Within LDA, magnesium-site copper (CuMg) in ordered CaMg0.5Zn1.5 [#194] (1-in-6 replacement) (remark: doubtful: it includes the strain energy of another functional's geometry) is found to have a substitution energy of -0.04 eV.
Within HSE06, magnesium-site gallium (GaMg) in magnesium mercury telluride MgHg2Te3 [#44] (1-in-5 replacement) is found to have a calculated widest band gap in the vicinity of the Fermi level of 0.666 eV and a calculated occupied-unoccupied gap of 0.000 eV.
BaPt2Ga2 [I4/mmm] was studied in r2SCAN, where its mean density of states in a window of roughly ±0.4 eV centred on E_F equals 0.515 states/eV per atom.
Tellurium-site iodine (ITe) in Cu2HgGeSe2Te2 [#5] (1-in-8 replacement) was studied in BEEF-vdW, where its mean density of states in a window of roughly ±0.4 eV centred on E_F equals 0.159 states/eV per atom.
Within HSE06, Cd3Zn3S4Se2 [#8] is found to have a ΔE_f of -0.84 eV atom⁻¹.
Within HSE06+D3, LiH3SO [C2/m] is found to have an average O nearest-neighbor distance of 0.963 angstrom and an average S nearest-neighbor distance of 1.392 angstrom.
B2AsP [#26] was studied in WC (remark: doubtful: it includes the strain energy of another functional's geometry), where its ΔE_mix vs. P63mc BP and P63mc BAs equals 7.823 meV atom⁻¹.
A nanosheet of Hf2Ti2Se5Te3 [#6] (thickness 1 layer) was studied in r2SCAN+D3(BJ), where its calculated band-gap energy equals 0.00 eV.
Within PBEsol, NiAgCu2 intermetallic [#160] is found to have a mean density of states in a window of roughly ±0.2 eV centred on E_F of 0.557 states/eV per atom, a G_H of 51.71 GPa, a Young's modulus E in the Hill approximation of 140.3 GPa, an elastic tensor component C11 of 258.0 GPa, an elastic tensor component C12 of 132.8 GPa and an elastic tensor component C13 of 105.5 GPa.
Within HSE06, Mg5RhHg intermetallic [#12] is found to have a mean atomic volume of 20.3 Å^3/atom.
When KNbO3 (orthorhombic perovskite, Amm2) is measured, the formation enthalpy is -1336 kJ/mol (powder, 298 K, oxide melt solution calorimetry with thermochemical cycle). Within HSE06, rhombohedral potassium niobate is found to have a ΔE_f of -2.65 eV atom⁻¹.
the Sc2RhGeSi (010) surface [#12] (slab thickness = 8.0 Å) was studied in vdW-DF3-opt1, where its calculated band-gap energy equals 0.00 eV.
The (110) surface of Co2Pd2Ni3 intermetallic [#44] (slab thickness = 10.4 Å) was studied in PBEsol, where its γ_surf equals 2.02 J/m^2.
The (110) surface of BaMg3 intermetallic [#225] (slab thickness = 11.0 Å) was studied in HSE06 (remark: doubtful: it includes the strain energy of another functional's geometry), where its γ_surf equals 0.48 J/m^2.
Within PBEsol, Ta2W3Mo2 [R-3m] is found to have a softest optical mode frequency at q = 0 (negative if unstable) of 140.0 cm-1.
the rubidium sodium lanthanum fluoride Rb2NaLaF6 [#87] was studied in PET-MAD-S 1.6 (machine-learned potential) (remark: without LO-TO splitting), where its highest-frequency Γ mode without LO–TO splitting equals 451 cm-1.